Calculated properties

Q: What does r²SCAN give for trigonal ordered Sn₀.₅Ge₀.₂₅Si₀.₂₅ in P3m1, #156?
A: The lattice constant a is 4.268 Å and the lattice constant c is 14.17 Å.

Q: What does PBE give for monoclinic ordered Cd₀.₆Zn₀.₄Se₀.₈Te₀.₂ in Cm, #8?
A: The lattice constant a is 14.22 Å, the lattice constant b is 4.312 Å, the lattice constant c is 10.58 Å, the density is 5.337 g/cm³, the mean distance to the nearest neighbour is 2.582 Å and the β of the conventional cell is 119.0 °.

Task: estimate the LDA result for FeSi-type RuSi in P2₁3, #198.
Answer: lattice constant a 4.667 Å
When it is measured, a = 4.703 Å (FeSi type).

Q: What does PBE+D3(BJ) give for monoclinic YCI in C2/m, #12?
A: The lattice constant a is 7.191 Å, the lattice constant b is 3.850 Å, the lattice constant c is 10.35 Å, the density is 5.291 g/cm³, the mean distance to the nearest neighbour is 2.244 Å and the β of the conventional cell is 93.84 °.
When YCI (C2/m) is measured, a = 7.217, b = 3.881, c = 10.435 Å (layered monoclinic C2/m, 300 K, x-ray powder diffraction, on the paper's own axes).

Task: estimate the PBEsol result for O3-NaScO₂.
Answer: lattice constant a 3.146 Å, lattice constant c 16.24 Å, density 3.576 g/cm³, mean distance to the nearest neighbour 2.199 Å and shortest distance between two atoms 2.123 Å
When it is measured, a = 3.166, c = 16.27 Å (diffraction).

Task: estimate the r²SCAN result for cubic LiZnSb.
Answer: lattice constant a 6.343 Å
When LiZnSb (F-43m) is measured, a = 6.23 Å (powder).

Task: estimate the PBE result for orthorhombic ordered NbAs₀.₅P₀.₅ in Imm2, #44.
Answer: lattice constant a 3.385 Å, lattice constant b 3.433 Å and lattice constant c 11.60 Å

Q: What does PBE give for a sheet of InGaSSe?
A: The lattice constant a is 3.848 Å and the height between the outermost atoms is 5.043 Å.

Task: estimate the PBEsol result for a Zn-for-Al substitution (next to 8 Al, 1 Nb and 3 Ti) in monoclinic TiNbAl₆ in C2/m, #12 (substituted fraction x = 1/18).
Answer: lattice constant a 9.404 Å, lattice constant b 3.803 Å, lattice constant c 7.617 Å, mean distance from the doped site to its 12 nearest neighbours 2.792 Å and change in volume per atom -0.324 %

Q: What does r²SCAN give for a Cd-for-Al substitution (site 1 of 4) in monoclinic ordered Ga₀.₂Al₀.₈As in Cm, #8 (doped with 25% cadmium)?
A: The lattice constant a is 13.50 Å, the lattice constant b is 4.009 Å, the lattice constant c is 10.02 Å, the mean distance from the doped site to its 4 nearest neighbours is 2.633 Å and the change in volume per atom is 3.951 %.

Task: estimate the PBEsol result for orthorhombic CoB in Pnma, #62.
Answer: lattice constant a 5.095 Å, lattice constant b 3.054 Å, lattice constant c 3.891 Å, density 7.651 g/cm³, mean distance to the nearest neighbour 1.956 Å and shortest distance between two atoms 1.845 Å
As measured, it has a = 5.247, b = 3.045, c = 3.954 Å (Guinier powder XRD, on the paper's own axes) and a density of 7.25 g/cm³ (291 K).

Q: What does LDA give for an O-for-N substitution in hexagonal TiMoN₂ in P6̄m2, #187 (substituted fraction x = 1/18)?
A: The lattice constant a is 2.826 Å, the lattice constant c is 5.494 Å, the mean distance from the doped site to its 6 nearest neighbours is 2.150 Å and the change in volume per atom is 0.066 %.